When chalcopyrite CuAlTe2 (110) (t_film = 6.4 Å) is calculated with PBEsol (remark: doubtful: the gap is so narrow that the bands may be crossed or inverted), the calculated smallest direct gap is 0.277 eV. Experimentally, bulk CuAlTe2 (I-42d) has a band gap of 2.06 eV.
When antifluorite Na2Se (110) (Fm-3m, No. 225) (t_film = 9.7 Å) is calculated with r2SCAN, the electron affinity is 2.2 eV.
We ran PBEsol on a neutral Te vacancy (site 3 of 4) in SnGe3Te4 (Cm) (32-atom cell, from the pure elements) and found that its defect formation energy is 1.7 eV.
When the (001) surface of monoclinic ZrO2 (P21/c) (10.4 Å film) is calculated with PBEsol, the electron affinity is 3.5 eV. Experiment gives ZrO2 (phase not stated) an electron affinity of 2.5 eV.
When Au4O3S3 (100) (C2, No. 5) (t_film = 8.6 Å) is calculated with LDA, the surface energy is 1.2 J/m².
When α-cristobalite GeO2 (P4_12_12, No. 92) is calculated with r2SCAN, the calculated band gap is 4.2 eV. As measured, GeO2 (rutile, P42/mnm) has a band gap of 4.68 eV (10 K, optical absorption).
We ran r2SCAN on Ti2Pd3 (001) (Cmcm, No. 63) (t_film = 4.6 Å) and found that its density of states within about 0.2 eV of the Fermi level is 0.831 states/eV per atom.
When Hf4CN (Cmmm, No. 65) is calculated with PET-OMat-S (machine-learned potential), the lowest optical phonon at the zone centre (negative if imaginary) is 39.55 cm⁻¹.
We ran AM05 on Fe substituting for Mn in MnAl2O4 spinel (Fd-3m) (1 in 8) and found that its net spin moment of the cell is 1.001 μB and its largest spin moment on one atom is 4.327 μB.
When ordered PbS0.8Se0.2 (010) (Immm, No. 71) (t_film = 8.9 Å) is calculated with LDA, the ionization potential is 4.6 eV.
We ran r2SCAN on a neutral Ga vacancy (site 1 of 3) in Ga3Al3N5P (P3m1) (36-atom cell, from the pure elements) and found that its defect formation energy is 4.5 eV.
We ran PBE on ordered W0.5Mo0.5 (010) (Cmmm, No. 65) (t_film = 6.7 Å) and found that its work function is 4.7 eV.
We ran r2SCAN on Sn2ZnO3 (C2/m, No. 12) and found that its energy of formation is -1.4 eV per atom.
When chalcopyrite-type NaPN2 (110) (t_film = 8.8 Å) is calculated with HSE06+D3(BJ)-ATM, the ionization potential is 6.1 eV.
When ordered GaP0.5Sb0.5 (P3m1, No. 156) is calculated with PBE, the lattice constant a is 4.131 Å and the lattice constant c is 6.835 Å.
We ran PBEsol on ZrPtSi (110) (F-43m, No. 216) (t_film = 8.6 Å) and found that its surface energy is 2.2 J/m².
When a neutral Sr vacancy (site 1 of 2) in Sr3Ca2O5 (C2/m) (30-atom cell) is calculated with LDA, the net spin moment of the cell is 1.982 μB and the largest spin moment on one atom is 0.197 μB.
We ran PBE on the neutral Cu_P defect in LiCu2P2 (I4/mmm, No. 139) (25-atom simulation cell) and found that its density of states within about 0.4 eV of the Fermi level is 0.266 states/eV per atom.
When the neutral S_Sn defect in TiSnS2Se2 (P3m1, No. 156) (supercell size: 24 atoms, reference: pure elements) is calculated with r²SCAN+D3(BJ), the defect formation energy is 2.6 eV.
When WN (P6_3mc, No. 186) is calculated with PET-OMAD-S (machine-learned potential), the volume is 11 Å³ per atom. Measurements on WN (P-6m2) find a volume of 10.23 Å³/atom (diffraction).
We ran PBE on Heusler FeCo2Ge (110) (t_film = 4.0 Å) (remark: doubtful: it includes the strain energy of another functional's geometry) and found that its surface energy is 1.8 J/m².
When VNbO4 (Imm2, No. 44) is calculated with LDA, the density of states within about 0.4 eV of the Fermi level is 0.375 states/eV per atom, the spin polarisation near the Fermi level is 56.11 % and the largest spin moment on one atom is 1.457 μB.
When the Rb_Cs defect in tetragonal CsPb2Br5 (1 of 4 replaced) is calculated with PBE, the calculated widest gap near the Fermi level is 3.046 eV and the calculated gap between filled and empty levels is 3.046 eV. As measured, undoped CsPb2Br5 (tetragonal, I4/mcm) has an optical gap of 3.26 eV (powder, UV-visible absorption spectroscopy).
When the N_O defect in CuO (P4_2/mmc, No. 131) (6.25% N-doped) is calculated with PBE, the lattice constant a is 2.944 Å, the lattice constant c is 5.150 Å, the mean distance from the doped site to its 4 nearest neighbours is 1.913 Å and the change in volume per atom is -0.478 %.
We ran r2SCAN on AgBiAsI (11-20) (R3m, No. 160) (t_film = 12.5 Å) (remark: doubtful: the cells may differ in a second way, such as a distortion that only some of them made, so their differences needn't come from the stated change) and found that its surface energy is 0.1 J/m².
We ran r²SCAN+D3(BJ) on In2GaAs3 (11-20) (P3m1, No. 156) (t_film = 6.4 Å) and found that its ionization potential is 5.2 eV.
We ran PW91 on a sheet of BN (P-6m2, No. 187) (1-layer) and found that its calculated band gap is 4.7 eV. In the lab, BN (P-6m2) shows an optical gap of 5.83 eV (film, 1 layer, UV-vis absorption).
When Ta2WCo9 (0001) (R-3m, No. 166) (t_film = 18.4 Å) is calculated with PBE, the calculated band gap is 0.0 eV.
We ran PBE on the neutral Cd_i defect in cubic CdSe (F-43m, No. 216) (32-atom simulation cell) and found that its calculated widest gap near the Fermi level is 0.480 eV and its calculated gap between filled and empty levels is 0.480 eV. In the lab, undoped CdSe (sphalerite, F-43m) shows a band gap of 1.7 eV (300 K, direct).
When Ni3Fe (Pmmn, No. 59) is calculated with PW91, the net moment is 1.1 μB per atom. When Ni3Fe (Cu3Au type, Pm-3m) is measured, the saturation moment per atom is 1.2 μB (ordered, approximate).
We ran HSE06 on ordered Hf0.5Zr0.5O2 (Pc, No. 7) and found that its calculated widest gap near the Fermi level is 5.600 eV and its calculated gap between filled and empty levels is 5.600 eV.
We ran r2SCAN on Ga2AlNP2 (100) (Imm2, No. 44) (t_film = 7.3 Å) (remark: doubtful: it includes the strain energy of another functional's geometry) and found that its surface energy is 0.9 J/m².